Calculated properties

[r2SCAN+D3(BJ)] tetragonal Fr2AsOClF4 [I4mm]: effective mass of electrons = 0.93 m_e
[PBEsol] rhombohedral aluminium carbide [R-3m], uniaxial strain ∥ [11-20]: +2.4%, transverse dimensions constant: strain energy = 6.439 meV per atom, uniaxial tensile stress (negative in compression) = 7.350 GPa
[PBEsol] rhombohedral VCl3 (vanadium(III) chloride) [R-3c]: atomic volume = 20 Å^3/atom [measured: VCl3 (R-3): volume 22.62 Å³/atom (diffraction)]
[PBEsol] ZnMnSn [P4/nmm] (remark: not the ground state; without LO-TO splitting): highest optical phonon frequency at Γ = 247 cm^-1
[r2SCAN] tetragonal CuWTi [P4/nmm], (110) biaxial strain, ε = +3.6%: atomic volume = 15 Å^3/atom
[vdW-DF2] In3GaSb4 [P-4m2] (remark: without LO-TO splitting): highest optical phonon frequency at Γ = 172 cm^-1
[optB86b-vdW] tetragonal Sn2NiSrSi [I4mm]: E_f = -0.5 eV per atom
[LDA] triclinic V2O5 (vanadium(V) oxide) [P-1], under 12 GPa: atomic volume = 11 Å^3/atom [measured: V2O5 (Pmmn) at ambient pressure: volume 12.65 Å³/atom (diffraction)]
[SevenNet-l3i5 (machine-learned potential)] tetragonal Rh3Nb2Mn [P4/mmm] (remark: not the ground state; doubtful: it relaxed to a cell whose proportions differ from the given one's by over 8%): minimum optical phonon frequency ω_min at the Γ point (imaginary modes negative) = 59.26 cm^-1
[PBEsol] trigonal SnIn2Pd9 [P-3m1]: v_L (polycrystal) = 4.583 km/s, transverse acoustic velocity v_T in polycrystalline form = 2.091 km/s, Debye temperature from elastic constants = 280.6 K
[SevenNet-l3i5 (machine-learned potential)] hexagonal Nb4B2SnSb [P-6m2]: E_f = -0.5 eV per atom
[PBEsol] tetragonal HgAg2GeS4 [I-42m] (remark: doubtful: the gap is so narrow that the bands may be crossed or inverted): calculated E_gap = 0.1 eV
[PBEsol] Sr3Ca3SnS8 [R-3m], -3% uniaxial strain along [11-20] (remark: without LO-TO splitting): highest optical phonon frequency at Γ = 274 cm^-1
[MS0] rock-salt zirconium monocarbide: mean density of states in a window of roughly ±0.4 eV centred on E_F = 0.139 states/eV per atom
[optB88-vdW] cubic AuBa2As [Fm-3m]: minimum optical phonon frequency ω_min at the Γ point (imaginary modes negative) = 59.68 cm^-1
[vdW-DF3-opt2] trigonal Sn2GeS2Se4 [P3m1]: calculated E_gap = 0.0 eV
[r2SCAN] tetragonal InZrLu2 [P4/mmm], same cell size and shape as Sc2ZrIn (remark: doubtful): average v_F = 3.746 10⁵ m/s
[LDA] tetragonal Sn4NiPd [P4/mmm]: minimum optical phonon frequency ω_min at the Γ point (imaginary modes negative) = 72.65 cm^-1
[PBEsol] RuPtCuAl [F-43m]: Debye temperature from elastic constants = 391.7 K
[MACE-MPA-0 (machine-learned potential)] HfNb3 [Fm-3m] (remark: without LO-TO splitting): highest optical phonon frequency at Γ = 171 cm^-1
[PBEsol] triclinic MgLi2GeSeS3 [P1]: static dielectric constant κ = 7
[MACE-MPA-0 (machine-learned potential)] trigonal Cu2SrBaAs2 [P-3m1]: minimum optical phonon frequency ω_min at the Γ point (imaginary modes negative) = 73.75 cm^-1
[PBEsol] K2TlBiI4Br2 [P1]: atomic volume = 43 Å^3/atom
[HSE06+BSE] r-boron nitride [R3m], uniaxial strain ∥ [11-20]: -1%: lowest direct exciton binding energy = 0.827 eV, energy of the lowest optically active exciton = 5.190 eV, BSE refractive index at 589 nm = 2.204 [measured: unstrained BN (hexagonal, P63/mmc): exciton binding energy 150 meV (approximate); unstrained BN (phase not stated): refractive index 2.117 (at 589 nm, 4-coordinate polymorph)]